First-principles data

## VN(110) surface (F-43m), slab thickness = 4.6 Å
r2SCAN+rVV10 results
WF: 4.29 eV
observed: VN (Fm-3m): work function = 3.56 eV

## NaHg2SI (P4/mmm)
PBEsol results
remark: doubtful: it includes the strain energy of another functional's geometry
formation energy: -0.46 eV per atom

## Li2AgCu2Cl5 (C2/m)
PBEsol results
average electron effective mass: 0.35 m_e

## Na12Au2CuAgO8 (Amm2)
PBE results
D_calc: 3.663 g/cm^3
mean NN distance: 2.145 Å
unit-cell parameter a: 4.627 Å
b: 13.71 Å
c-axis lattice parameter: 13.85 Å
mean bond length at the Cu site for 2-fold coordination: 1.816 Å

## zinc-blende ZnSe(110) surface, slab thickness = 12.2 Å
r²SCAN results
calculated E_gap: 2.15 eV
observed: bulk ZnSe (sphalerite, F-43m): band gap = 2.58 eV (at Γ)

## SiC (P-6m2)
PBEsol results
volume per atom: 10.9 Å³ per atom
observed: SiC (24-layer polytype, R3m): volume = 10.37 Å³/atom (diffraction)

## Ag3Sb (Pmmn)
PBEsol results
unit-cell parameter a: 4.813 Å
b: 5.902 Å
c-axis lattice parameter: 5.246 Å
D_calc: 9.926 g/cm^3
mean NN distance: 2.917 Å
shortest interatomic distance: 2.903 Å
observed: a = 4.85, b = 5.99, c = 5.24 Å (diffraction, on the paper's own axes); Ag3Sb (dyscrasite, Pmm2): density = 9.74 g/cm³

## InSc2N3(010) surface (Immm), slab thickness = 9.1 Å
optB88-vdW results
E_vac − E_CBM: 3.13 eV

## In2Ga2AlSb5 (Cm), Sn substituting for In (site 2 of 2), 1 in 6
PET-MAD-S 1.6 (machine-learned potential) results
ΔE_sub: 0.55 eV

## W4TaMo3 (Pm)
PBE results
volume per atom: 16.6 Å³ per atom

## BiAsSeTe2 (R3m), nanosheet, 1-layer
r²SCAN results
remark: doubtful
E_vac − E_VBM: 5.24 eV

## Ta2Mo2S7Te (Cm), As substituting for S (site 1 of 7), 14.3% As
PBE+D3(BJ) results
unit-cell parameter a: 25.78 Å
b: 3.155 Å
c-axis lattice parameter: 5.675 Å
average distance from the impurity site to the 3 nearest atoms: 2.671 Å
change in cell volume per atom: -0.021 %

## Hf3TaWC5 (Imm2)
PBE results
remark: doubtful: it includes the strain energy of another functional's geometry
excess enthalpy over a mechanical mixture of Immm Ta4WC5 and Immm Hf4WC5: -13.57 meV per atom

## CrB4(110) surface (Immm), slab thickness = 9.7 Å
PBE results
remark: doubtful
WF: 5.18 eV

## GeSi11 (P1), As_Si defect (site 4 of 6), 1 out of 33
SCAN results
remark: doubtful: it includes the strain energy of another functional's geometry
ΔE_sub: 0.54 eV

## Li3InGa, (11-20) surface slab, ~9 Å thick, outermost In replaced by Cd
PBE results
mean NN distance: 2.729 Å
geometric thickness (center to center of the outermost atoms): 7.338 Å
nearest-neighbor distance between a substituted site and the rest of the film: 2.706 Å

## Fe4Co(100) surface (C2/m), slab thickness = 6.9 Å
r²SCAN results
remark: doubtful
WF: 4.55 eV

## In3GaTe2Se2(100) surface (C2), slab thickness = 8.2 Å
LDA results
remark: doubtful: the cells may differ in a second way, such as a distortion that only some of them made, so their differences needn't come from the stated change
E_vac − E_VBM: 5.09 eV

## rhombohedral BaTiO3 (R3m), V_Ti^× defect, 35-atom simulation cell, -1.6% equibiaxial strain parallel to (0001)
PBE results
calculated max. energy gap near E_F: 2.288 eV
calculated gap between the highest occupied and lowest unoccupied levels: 0.000 eV
observed: undoped BaTiO3 (perovskite, P4mm): band gap = 3.3 eV (approximate)

## GaBAs2(11-20) surface (P3m1), slab thickness = 5.6 Å
PBE results
surface energy: 0.38 J/m²

## TiSnS4(110) surface (Imma), slab thickness = 12.5 Å
PBEsol results
mean NN distance: 2.394 Å
geometric slab thickness excluding atomic radii: 10.77 Å
shortest interatomic distance: 2.280 Å

## ScAl2InO6 (R3), V_Al^× defect (site 1 of 2), 40-site supercell, all Δμ = 0 relative to the elemental phases
r²SCAN results
E_f: 13.04 eV

## Mg3ZnN (R-3m), N_Zn^× defect, 40-site supercell, all Δμ = 0 relative to the elemental phases
LDA results
remark: doubtful: it includes the strain energy of another functional's geometry
E_f: -1.22 eV

## face-centered cubic Pa, La_Pa defect, 1 out of 27
r²SCAN results
remark: doubtful
ΔE_sub: 0.65 eV

## Cu2HgSiSe4 (I-4)
PBE results
calculated gap between the highest occupied and lowest unoccupied levels: 0.000 eV

## In8N5P3 (P3m1), S_P defect (site 3 of 3), with 11.1% sulfur
PBE results
calculated gap between the highest occupied and lowest unoccupied levels: 0.000 eV

## BiBr3 (C2/m), nanosheet, 1-layer
HSE06@PBE results
E_vac − E_CBM: 3.94 eV

## IrO2 (P42/mnm)
r²SCAN results
unit-cell parameter a: 4.487 Å
c-axis lattice parameter: 3.162 Å
observed: a = 4.499, c = 3.153 Å (rutile, 300 K, synchrotron powder XRD)

## ZrSi2 (Cmcm), (001) surface, 5.5 Å film
r²SCAN results
density of states within about 0.2 eV of the Fermi energy: 0.436 states/eV per atom

## rucklidgeite (PbBi2Te4) (R-3m), sheet, 2 layers
rev-vdW-DF2 results
mean NN distance: 3.146 Å
geometric thickness (center to center of the outermost atoms): 25.48 Å
average interlayer spacing: 14.11 Å

## stishovite (SiO2) (P42/mnm), (100) surface, 6.3 Å film
PBEsol results
E_vac − E_VBM: 8.74 eV
observed: SiO2 (amorphous): ionisation energy = 9.4 eV

## MnCoPdNi (Pmm2)
PBEsol results
mean Fermi velocity ⟨v_F⟩: 2.664 10⁵ m/s
spin polarisation in the vicinity of the Fermi level: -41.17 %
Voigt–Reuss–Hill shear modulus: 83.24 GPa
Young's modulus E in the Hill approximation: 217.6 GPa
largest atomic spin magnetic moment: 3.352 μB
isotropic Poisson ratio (VRH): 0.307